Computed values

LAK run on CaCrO6Y2 in R-3, under 12 GPa pressure finished: near-Fermi-level density of states (DOS, window half-width ≈ 0.2 eV) = 0.494 states/eV per atom, spin polarisation near the Fermi level = 100 %, highest spin moment of any atom = 2.090 Bohr magnetons
DFT (PBE) run on ZnSnPAs in I212121 finished: formation energy = -0.19 eV/atom
DFT (PBE) run on HfO2 in Pca2_1 finished: total energy with respect to the P21/c structure = 29.32 meV/atom
PBE+D3(BJ) run on gray As in R-3m finished: B_0 = 57 GPa [experiment: bulk modulus 59 GPa]
LAK run on Mn3Sn in P6_3/mmc, ε_biax = +1% in the (0001) plane finished: magnetization M = 2.36 μ_B/atom
DFT (PBE) run on SiO2 in P6222, -3% biaxial strain in the (10-10) plane finished: volume per atom = 13.5 Å³ per atom [experiment: unstrained SiO2 (P6222): volume 13.23 Å³/atom (diffraction)]
DFT (PBE) run on NbTiN in Pmn21 finished: density ρ = 6.630 g/cc, mean distance to the closest neighbouring atom = 2.101 Å, length of lattice vector a = 2.997 Å, b lattice parameter = 5.334 Å, unit cell dimension c = 4.849 Å, average distance from the Nb site to its 3 nearest neighbors = 2.173 Å
DFT-LDA run on Ce2Se6Zr in P-3m1 finished: formation energy = -1.41 eV/atom
vdW-DF run on Sb in Im-3m (remark: doubtful) finished: total energy with respect to the R-3m structure = 253.0 meV/atom
PBE+D3(BJ) run on Ge3S5Se in P3m1 finished: density ρ = 4.247 g/cc, mean distance to the closest neighbouring atom = 2.436 Å, length of lattice vector a = 3.442 Å, unit cell dimension c = 17.42 Å, average distance from the Ge site to its 6 nearest neighbors = 2.442 Å
GLLB-SC run on GeN4Si2 in Pm, under 10 GPa pressure finished: effective mass of electrons = 0.42 m₀
DFT (PBEsol) run on orthorhombic LaScO3 in Pnma finished: longest O–neighbour distance in the first coordination sphere = 2.504 Å
WC run on AlN2Y in P-4m2 finished: calculated energy band gap = 0.79 eV
MACE-MPA-0 (machine-learned potential) run on rhombohedral BaTiO3 in R3m finished: volume per atom = 13.5 Å³ per atom [experiment: volume 12.84 Å³/atom (diffraction)]
DFT (PBE) run on Al2Cr6Ga4Y in Immm finished: highest spin moment of any atom = 0.000 Bohr magnetons
PBE+D3(BJ) run on AlAs2Tl in P4/mmm, under 3 GPa pressure finished: volume per atom = 20.3 Å³ per atom